First-principles data

formula; space group; case; theory; remark; result; observed
NiAl3; C2/m, No. 12; +2% uniaxial strain along [100]; HSE; doubtful: it relaxed to a cell whose proportions differ from the given one's by over 8%; minimum optical phonon frequency ω_min at the Γ point (imaginary modes negative) 98.68 cm⁻¹; -
MgOsO4; Pnc2, No. 30; -; MACE-MPA-0 (machine-learned potential); -; minimum optical phonon frequency ω_min at the Γ point (imaginary modes negative) 117.7 cm⁻¹; -
CsBeBr3; C2/m; -; r²SCAN; -; CBM effective mass 0.35 m0; -
Cu2SnTe3; Imm2; +3% biaxial strain in the (010) plane, other dimensions held; r²SCAN; -; calculated band-gap energy 0.00 eV; -
Cs3TeO4F; P-43m, No. 215; -; r²SCAN+D4; -; static relative permittivity 6.8; -
B1 ZnS; -; -; MACE-MPA-0 (machine-learned potential); -; atomic volume 16.5 Å^3/atom; ZnS (10-layer polytype, P63mc): volume 19.76 Å³/atom (diffraction)
SrAcInO4; I4mm; -; AM05; -; CBM effective mass 0.31 m0; -
ZrTa5Al3C3; Cm; -; r²SCAN+SOC; -; "electronic density of states near the Fermi level (within about 0.4 eV) 0.262 states/eV per atom; E_mix (ref. Zr2AlC and Ta2AlC, both R3m) -12.65 meV/atom"; -
La2ZnCd3; P-6m2, No. 187; -; rSCAN; -; electronic density of states near the Fermi level (within about 0.4 eV) 0.763 states/eV per atom; -
PbCaS2; R-3m, No. 166; -; DFT-LDA; -; heat of formation -1.46 eV atom⁻¹; -
AlNbO4; P2/c, No. 13; -; PET-MAD-S 1.6 (machine-learned potential); -; minimum optical phonon frequency ω_min at the Γ point (imaginary modes negative) 154.9 cm⁻¹; -
LuCo4Au; F-43m; -; r²SCAN+rVV10; doubtful; electronic density of states near the Fermi level (within about 0.2 eV) 0.924 states/eV per atom; -